1. Ba2 O6 Ru1 Ti1 (Fm3̄m): DFT (PBE) (remark: doubtful) maximum local spin moment 1.070 μB
2. As3 S12 Sb1 Zr2 (Pm): HSE06@PBE theoretical bandgap 1.90 eV
3. trigonal Te (P3121), +0.75% biaxial strain in the (11-20) plane: PBE+D3(BJ) V/N 32.2 A^3/atom; vs expt.: unstrained Te (P3121): volume 34.00 Å³/atom (diffraction)
4. Eu2FeAlF9 (P21): PBE+U magnetic moment per atom 0.77 μB per atom
5. O1 Zn1 (P6₃/mmc): HSE06@PBE theoretical lowest direct bandgap 2.369 eV; vs expt.: O1 Zn1 (hexagonal, P63mc): band gap 3.3 eV
6. Al1 Cu1 (Pm3̄m), at a pressure of 2 GPa: EAM (force field) V/N 11.4 A^3/atom; vs expt.: Al1 Cu1 (C2/m) at ambient pressure: volume 14.03 Å³/atom (diffraction)
7. O2 Rb1 Sc1 (P6₃/mmc), (0001)-plane biaxial strain: -1.5%: r2SCAN meta-GGA theoretical bandgap 3.99 eV
8. O6 Si2 Zr1 (C222): PBE0@PBE theoretical lowest direct bandgap 7.772 eV
9. C1 Hf1 N2 Ti2 (P3m1): rSCAN theoretical bandgap 0.00 eV
10. Sr2NbSnO6 (P4/mmm): r2SCAN meta-GGA formation energy per atom -2.75 eV atom⁻¹
11. ordered SrHf₀.₅Zr₀.₅O₃ (P4mm): r2SCAN meta-GGA (remark: doubtful) harmonic mean of the directional hole effective masses 1.277 m_0
12. Al1 Co2 W1 (Fm3̄m), FM state: DFT (PBE) (remark: doubtful) near-Fermi-level density of states (DOS, window half-width ≈ 0.4 eV) 0.879 states/eV per atom, spin polarization P close to the Fermi level -20.68 %
13. ordered Sn₀.₁₂₅Ge₀.₈₇₅ (Amm2): GFN1-xTB (tight binding) V/N 26.4 A^3/atom
14. ordered CuMnAs₀.₅Sb₀.₅ (P4mm): PET-OMat-S (machine-learned potential) (remark: not the ground state) isotropic shear modulus μ (Hill approximation) 48.06 GPa, E_VRH 125.3 GPa, elastic tensor component C11 150.9 GPa, elastic tensor component C12 97.43 GPa, elastic tensor component C13 65.94 GPa, elastic tensor component C33 195.6 GPa
15. Co1 Ge2 (Cmce), (001)-plane biaxial strain: +0.5%: DFT (PBEsol) maximum distance from Co to its first-shell neighbors 2.520 Å, ε_zz (z normal to the (001) plane) -0.330 %
16. C2 Ta1 Zr1 (Pmm2), (001) biaxial strain, ε_∥ = -2.25%, ε_⊥ = 0: SevenNet-l3i5 (machine-learned potential) strain-induced change in total energy 25.72 meV atom⁻¹, average in-plane stress (tensile positive) -15.87 GPa